Calculated properties

AlInTi2 in P4/mmm, biaxially strained by -1.6% in the (100) plane; hybrid DFT (HSE06); atomic volume: 17 Å3/atom
Al2BaO8Sn2 in P-3; LAK; atomic volume: 18 Å3/atom
MgCdZn5O7 in R3m, at 2.5 GPa; DFT-PBEsol; atomic volume: 12 Å3/atom
BiCuSn in R-3m, under an applied pressure of 1.5 GPa; DFT (r2SCAN); atomic volume: 24 Å3/atom
Al2Fe3Ge in R-3m; DFT-PBEsol (remark: not the ground state); atomic volume: 13 Å3/atom
1T-HfS2 in P-3m1; rev-vdW-DF2; atomic volume: 22 Å3/atom
C2H4S2 in Pna21, under an applied pressure of 3 GPa; HSE06+D3; atomic volume: 11 Å3/atom
C10H7N3 in P-1, biaxially strained by +1.2% in the (010) plane; rVV10; atomic volume: 10 Å3/atom [experiment: unstrained C10H7N3 (P-1): volume = 10.56 Å³/atom (293 K, diffraction)]